DFT results

Within PBEsol, Cd3PbS3Se (P3m1) (on the lattice of Cd3HgS3Se) is found to have an electron effective mass of 0.26 m_0.

In₂Se (I4/mmm) was studied in PBE+D3(BJ), where its electronic DOS in a window of about ±0.2 eV centered on the Fermi energy equals 0.168 states/eV per atom and its Fermi velocity averaged over the Fermi surface equals 5.308 10⁵ m/s.

Within LDA, Ru2CoPtSi8 (P2/m) is found to have a formation energy per atom of -0.45 eV atom⁻¹.

Within MACE-MPA-0 (machine-learned potential), CrPO₂S₂ (Cmmm) (remark: doubtful: it relaxed to a cell whose proportions differ from the given one's by over 8%) is found to have a bulk modulus of 131 GPa.

Within PBE, MgCoGe₂N₄ (Cm) is found to have a volume per atom of 13.5 Å³/atom.

Within PBE, Pb₂TeS₅ (C2/c) (remark: doubtful: it includes the strain energy of another functional's geometry) is found to have a formation energy per atom of -0.08 eV atom⁻¹.

HfGeSi₂O₈ (Pmmm) (at 5 GPa) was studied in HSE06@PBE, where its theoretical minimum direct band gap equals 3.726 eV.

Within PBEsol, Sr₂TiRuO₆ (P4/mmm) (at 1.5 GPa) (remark: doubtful) is found to have a volume per atom of 11.7 Å³/atom.

Within r2SCAN, WTiO4 (Cmmm) (+2% biaxial strain in the (010) plane) is found to have an electronic DOS in a window of about ±0.2 eV centered on the Fermi energy of 0.683 states/eV per atom.

Within LDA, NbPt₃ (Pm3̄m) (remark: without LO-TO splitting) is found to have a highest phonon wavenumber at q = 0 (without LO–TO splitting) of 174 cm^-1.

ScSi₂TaO₈ (I4̄m2) was studied in MACE-MPA-0+D3(BJ) (machine-learned potential) (remark: without LO-TO splitting), where its highest phonon wavenumber at q = 0 (without LO–TO splitting) equals 1016 cm^-1.

CdHgSe₂ (P3m1) was studied in PET-MAD-S 1.6 (machine-learned potential), where its lowest zone-centre optic mode frequency (negative when imaginary) equals 30.20 cm^-1.

Li₂ThN₂ (P3̄) was studied in r2SCAN, where its unit-cell parameter a equals 6.408 Å, its c-axis length equals 5.500 Å, its crystal density equals 6.978 g/cc, its average distance from each atom to its closest neighbor equals 2.107 Å, its minimum distance from N to its nearest neighbors equals 2.019 Å and its longest N–X distance (X = first-shell neighbor) equals 2.102 Å. Measurements on Li2ThN2 (P-3) find a = 6.398, c = 5.547 Å (diffraction) and a density of 6.98 g/cm³ (X-ray density).

Within PET-MAD-S 1.6 (machine-learned potential), HfSiO4 (F-43m) is found to have a volume per atom of 22.9 Å³/atom. When HfSiO4 (I41/amd) is measured, the volume is 10.73 Å³/atom (diffraction).

In₂AlP₂As (Imm2) was studied in mBJ, where its harmonic mean of the directional hole effective masses equals 0.313 m_0.

Hf₂TiTaSi₄ (Pmmm) (at 12 GPa) was studied in RPBE, where its theoretical energy gap equals 0.00 eV.